{"compound": "Eu2Sb5Si3Zr2", "space_group": "P-4m2", "method": "PBE+U", "average volume per atom [Å3/atom]": 24.6}
{"compound": "Ge7Pb", "space_group": "P3m1", "system": "at 4 GPa", "method": "PET-OMAD-S (machine-learned potential)", "average volume per atom [Å3/atom]": 23.4}
{"compound": "Ga6In6S2Se9Te", "space_group": "P31m", "method": "PET-MAD-S 1.6+D3(BJ) (machine-learned potential)", "average volume per atom [Å3/atom]": 27.0}
{"compound": "AlGa2N3", "space_group": "Cm", "method": "PBEsol", "average volume per atom [Å3/atom]": 11.1}
{"compound": "Co4Fe2MnNi5", "space_group": "Pmmm", "system": "+1.2% uniaxial strain along [001]", "method": "MACE-MPA-0 (machine-learned potential)", "average volume per atom [Å3/atom]": 11.3}
{"compound": "Ga2AsSb", "space_group": "P3m1", "method": "PBE", "average volume per atom [Å3/atom]": 26.9}
{"compound": "8H-CSi", "system": "+2% biaxial strain in the (0001) plane", "method": "PET-MAD-S 1.6 (machine-learned potential)", "average volume per atom [Å3/atom]": 10.7, "experimental value": "unstrained CSi (8-layer polytype, P63mc): volume = 10.34 Å³/atom (diffraction)"}
{"compound": "GaIn2N3", "space_group": "Cm", "system": "-2.4% uniaxial strain along [001]", "method": "PET-MAD-S 1.6+D3(BJ) (machine-learned potential)", "average volume per atom [Å3/atom]": 13.8}
{"compound": "O6Sr2TiZr", "space_group": "I4/m", "method": "MACE-MPA-0 (machine-learned potential)", "average volume per atom [Å3/atom]": 13.3}
{"compound": "Zn2SSe", "space_group": "P3m1", "system": "-1.2% biaxial strain in the (0001) plane", "method": "PBEsol", "average volume per atom [Å3/atom]": 20.4}
{"compound": "HfSi3Zr", "space_group": "Cc", "method": "r2SCAN", "average volume per atom [Å3/atom]": 16.2}
{"compound": "Co3Fe7NiPd3", "space_group": "P4mm", "system": "+2.4% biaxial strain in the (001) plane", "method": "MACE-MPA-0 (machine-learned potential)", "average volume per atom [Å3/atom]": 12.9}